Simulation summary

When Ga5P4Sb(010) (Cm) (t_film = 3.9 Å) is calculated with DFT-HSE06, the calculated lowest direct bandgap is 2.529 eV.
We ran optB88-vdW on the (11-20) surface of HgAsP (R3m) (5.2 Å film) and found that its calculated lowest direct bandgap is 1.215 eV.
We ran DFT-HSE06 on CaCl6CsSb(11-20) (P312) (t_film = 10.5 Å) and found that its calculated lowest direct bandgap is 4.151 eV.
When AsO8VY2 (I-4m2) is calculated with vdW-DF-cx, the calculated lowest direct bandgap is 3.507 eV.
When CuInS2(010) (Pnma) (t_film = 9.5 Å) is calculated with DFT-HSE06, the calculated lowest direct bandgap is 1.429 eV. Experimentally, bulk CuInS2 (I-42d) has a band gap of 1.5 eV (optical absorption and thermoreflectance).
When B2NP(100) (Pmn2_1) (t_film = 4.3 Å) is calculated with MS0, the calculated lowest direct bandgap is 1.260 eV.
We ran DFT-HSE06 on BeMgSe2 (Cm) and found that its calculated lowest direct bandgap is 3.878 eV and its harmonic mean of the directional hole effective masses is 0.488 m₀.
We ran HSE06+D3 on a two-dimensional crystal of BiSb5SeTe8 (Cm) (1L) and found that its calculated lowest direct bandgap is 1.198 eV.